DFT results

PBE predicts that Si5GeN8 [Cc] has an atomic volume of 11.0 Å³ per atom. r²SCAN predicts that W7Mo [P-4m2] (+2% uniaxial strain along [110]) has an atomic volume of 16.3 Å³ per atom. PBE predicts that Mg2GeO4 [P-3m1] (under uniaxial strain of -0.8% in the [11-20] direction) has an atomic volume of 11.3 Å³ per atom. When unstrained Mg2GeO4 (Fd-3m) is measured, the volume is 10.01 Å³/atom (diffraction). PBE+U predicts that Gd2Zn2SiO7 [P-421m] has an atomic volume of 13.3 Å³ per atom.